DFT results

| Formula | Symmetry | System | Functional | Remark | Result | lab value |
|---|---|---|---|---|---|---|
| Hf3RhFe2Al3 | P-62m | - | HSE06 | - | computed VBM–CBM gap 0.0 eV | - |
| ZnSb2O6 | C2/m | at 20 GPa | PET-OMat-S (machine-learned potential) | - | mean atomic volume 11 Å3/atom | ZnSb2O6 (P42/mnm) at ambient pressure: volume 11.19 Å³/atom (diffraction) |
| TiV₅ | Cmmm, orthorhombic | - | r²SCAN | - | density of states within about 0.2 eV of the Fermi energy 1.618 states/eV per atom; VRH shear modulus G 34.03 GPa; Young's modulus (Voigt–Reuss–Hill average) 95.79 GPa; ν (Hill average) 0.407; isotropic aggregate VP 6.009 km s⁻¹; transverse wave speed cT in a polycrystalline solid 2.375 km s⁻¹ | - |
| VSnS₂Se₂ | C2/m, monoclinic | - | r2SCAN+rVV10 | - | mean atomic volume 22 Å3/atom | - |
| Fe₄O₅ | Cmcm, orthorhombic | - | r²SCAN | not the ground state | density of states within about 0.4 eV of the Fermi energy 0.381 states/eV per atom; electron spin polarization in an energy window around EF -99.79 %; largest atomic spin magnetic moment 3.910 Bohr magnetons | - |
| SnAu | Pm3̄m, cubic | - | PBEsol | - | ΔHf -0.1 eV atom⁻¹ | SnAu (P63/mmc): formation enthalpy -30.5 kJ/mol (at 273 K, by metal solution calorimetry) |
| CrPt₃ | I4/mmm, tetragonal | - | PBEsol | - | ΔHf -0.2 eV atom⁻¹ | - |
| ZrTe | Fm3̄m, cubic | - | WC | doubtful: it includes the strain energy of another functional's geometry | ΔHf -0.5 eV atom⁻¹ | - |
| FeIr₂Co | Pmmn, orthorhombic | +1% (001) biaxial strain | PBEsol | - | maximum first-shell Fe–neighbour separation r_max 2.682 Å; strain component in the direction normal to (001) -0.720 % | - |
| Co₃Pt₄Cu₅ | P3m1, trigonal | ε_[112̄0] = -1.5%, uniaxial | PBEsol | - | unit-cell parameter a 2.636 Å; lattice constant c 25.39 Å; density 14.00 g/cm3; mean nearest-neighbour (NN) spacing 2.508 Å; minimum distance from Co to its nearest neighbors 2.382 Å; maximum first-shell Co–neighbour separation r_max 2.636 Å | - |
| SnSi₄ | I4̄m2, tetragonal | in the unit cell of GeSi₄ | rev-vdW-DF2 | - | density of states within about 0.2 eV of the Fermi energy 0.031 states/eV per atom | - |
| Sb₂Ga₂S₅Se | C2, monoclinic | - | vdW-DF-cx | - | electron effective mass 0.48 m_0 | - |
| ZnSe | R3m, rhombohedral | (0001) in-plane biaxial strain of +1.5%, no out-of-plane cell relaxation | HSE06 | - | computed minimum direct band gap 2.213 eV | unstrained ZnSe (zincblende, F-43m): band gap 2.67 eV |
| AgAlTiSe₄ | I4̄, tetragonal | - | r²SCAN | - | hole eff. mass (directional harmonic avg.) 1.154 m_0 | - |
| RbYbS2 | P63/mmc | - | MS2 | - | electron effective mass 0.54 m_0 | - |
| WV2S2Se4 | P3m1 | spins ferromagnetic | HSE12 | - | net magnetic moment μ 0.2 μB per atom | - |